First-principles data

PtAgSnSb in Pmn21
functional: r²SCAN
remark: doubtful: it includes the strain energy of another functional's geometry
E_form: -0.12 eV/atom

HfTi₃N₄Cl₄ in Cmm2
functional: LDA
remark: doubtful: it includes the strain energy of another functional's geometry
E_form: -1.93 eV/atom

LaPb₃ in Pm3̄m
functional: PBEsol
E_form: -0.49 eV/atom
measured: formation enthalpy = -0.594 eV per atom (give or take 0.022, at 300 K, by direct isoperibol calorimetry)

LiBSiO₄ in I4̄
functional: r²SCAN
E_form: -2.77 eV/atom

Pd₅CuSn₆ in P3̄m1
functional: PET-OMat-S (machine-learned potential)
E_form: -0.43 eV/atom

MgZn₃Te₄ in P3m1
functional: optB88-vdW
E_form: -0.57 eV/atom

EuCo2P2 in I4/mmm
functional: PET-OMat-S (machine-learned potential)
remark: doubtful: it relaxed to a cell whose proportions differ from the given one's by over 8%
E_form: -0.93 eV/atom

InCu3S3 in R-3
functional: PBEsol
E_form: -0.29 eV/atom

In₃Ga₂AlSb₆ in P3m1
functional: PBE
E_form: -0.12 eV/atom

MnFe₃ in P4/mmm
functional: LAK
remark: doubtful: it includes the strain energy of another functional's geometry
E_form: 0.29 eV/atom

CdHfMoO₆ in P312
functional: PBE
E_form: -2.20 eV/atom

AlB₃N₂As₂ in P3m1
functional: PBEsol
E_form: -0.24 eV/atom

Sr₃Ru₂SnO₉ in Cmmm
functional: MACE-MPA-0 (machine-learned potential)
E_form: -2.01 eV/atom

CsPbF3 in Amm2
functional: PBEsol
remark: doubtful: it includes the strain energy of another functional's geometry
E_form: -2.51 eV/atom

HfO2 in P42/nmc
functional: PBE
remark: doubtful: it includes the strain energy of another functional's geometry
E_form: -3.56 eV/atom
measured: HfO2 (monoclinic, P21/c): formation enthalpy = -1144.7 kJ/mol (298 K)

MgSnO₂ in P4/nmm
functional: LDA
E_form: -2.10 eV/atom

Fe₂PdNiB₂ in Fmm2
functional: PBE
E_form: -0.12 eV/atom

ZnInGaTe₄ in C2
functional: LAK
remark: doubtful: it includes the strain energy of another functional's geometry
E_form: -0.50 eV/atom

TiSiO₄ in P2
functional: SCAN
remark: doubtful: it includes the strain energy of another functional's geometry
E_form: -3.17 eV/atom

WTiGe₂Si₂ in P4mm
functional: LDA
remark: doubtful: it includes the strain energy of another functional's geometry
E_form: -0.32 eV/atom

MgZnW₂O₈ in P2
functional: RPBE
remark: doubtful: it includes the strain energy of another functional's geometry
E_form: -2.03 eV/atom

WVS3Se in P3m1
functional: rVV10
E_form: -0.84 eV/atom

Co₁₀NiIr in P3m1
functional: PBE
E_form: 0.04 eV/atom

InAl₂P₂As in P3m1
functional: revPBE+D3(BJ)
E_form: -0.33 eV/atom

SiO₂ in C2
functional: LDA
remark: doubtful: it includes the strain energy of another functional's geometry
E_form: -2.99 eV/atom
measured: SiO2 (low quartz (α-quartz), P3121): formation enthalpy = -910.9 kJ/mol, or -3.147 eV/atom (298 K)

Ru7Ir3 in P-6m2
functional: SevenNet-0 (machine-learned potential)
E_form: 0.03 eV/atom

PbB₂SnO₆ in R3̄
functional: PBEsol
remark: doubtful: it includes the strain energy of another functional's geometry
E_form: -2.02 eV/atom

rutile-type RuO₂
functional: r²SCAN
E_form: -1.22 eV/atom
measured: formation enthalpy = -306 kJ/mol (tetragonal, 298 K)

YGa2AlN4 in Pm
functional: PET-OMAD-S+D3(BJ) (machine-learned potential)
E_form: -1.05 eV/atom

Pt₂Pd₂GeSi in Cm
functional: PET-MAD-S 1.6 (machine-learned potential)
remark: doubtful
E_form: -0.59 eV/atom

Ba₂SrTi₂SnO₉ in Cmmm
functional: PBE+rVV10L
remark: doubtful: it includes the strain energy of another functional's geometry
E_form: -2.91 eV/atom

HfZrSi₈C₁₀ in Cm
functional: PBE
E_form: -0.14 eV/atom